DFT results

With PBEsol, we obtain for HfPd (space group Cmcm, orthorhombic) an atomic volume of 18 Å3/atom.
Calculations on BaIrPdO6 (space group P312, trigonal) ((0001) biaxial strain, ε = -2.4%) with r2SCAN yield an atomic volume of 15 Å3/atom.
With vdW-DF3-opt2, we obtain for InB2N2P (space group P3m1, trigonal) an atomic volume of 12 Å3/atom.
With MACE-MPA-0 (machine-learned potential), we obtain for Nb3VAu4Al4 (space group C2/m, monoclinic) an atomic volume of 16 Å3/atom.
Calculations on Cu4Fe2SiGeS8 (space group Pm, monoclinic) with r2SCAN+rVV10 yield an atomic volume of 18 Å3/atom.
With r2SCAN, we obtain for TaNb3Rh4In2 (space group Amm2) an atomic volume of 17 Å3/atom.
Calculations on Cd7Se6Te (space group R3m) with r2SCAN yield an atomic volume of 30 Å3/atom.
As measured, unstrained Nb (Im-3m) has a volume of 17.98 Å³/atom (diffraction). With PET-MAD-S 1.6 (machine-learned potential), we obtain for bcc Nb (ε_[001] = +0.75%, uniaxial) an atomic volume of 18 Å3/atom.
Calculations on VTaC2 (space group P4mm) with BEEF-vdW yield an atomic volume of 10 Å3/atom.
In experiments on GeS2 (I-42d), the volume is 22.88 Å³/atom (diffraction). Calculations on GeS2 (space group P4_12_12, tetragonal) with r2SCAN+rVV10 yield an atomic volume of 23 Å3/atom.
Calculations on W3VCN (space group Imm2) with LDA yield an atomic volume of 11 Å3/atom.
Calculations on Sr5MgS6 (space group C2/m, monoclinic) (ε_[010] = +2.4%, uniaxial) with PBEsol yield an atomic volume of 25 Å3/atom.
With PET-MAD-S 1.6 (machine-learned potential), we obtain for W3NbC4 (space group Amm2, orthorhombic) an atomic volume of 11 Å3/atom.
With r2SCAN, we obtain for BaSrCa2P2O (space group I4mm, tetragonal) an atomic volume of 25 Å3/atom.
With r2SCAN, we obtain for Pb4CdTe5 (space group I4/m, tetragonal) an atomic volume of 34 Å3/atom.
Calculations on CaMn2NAs (space group Cmcm, orthorhombic) with PBEsol yield an atomic volume of 14 Å3/atom.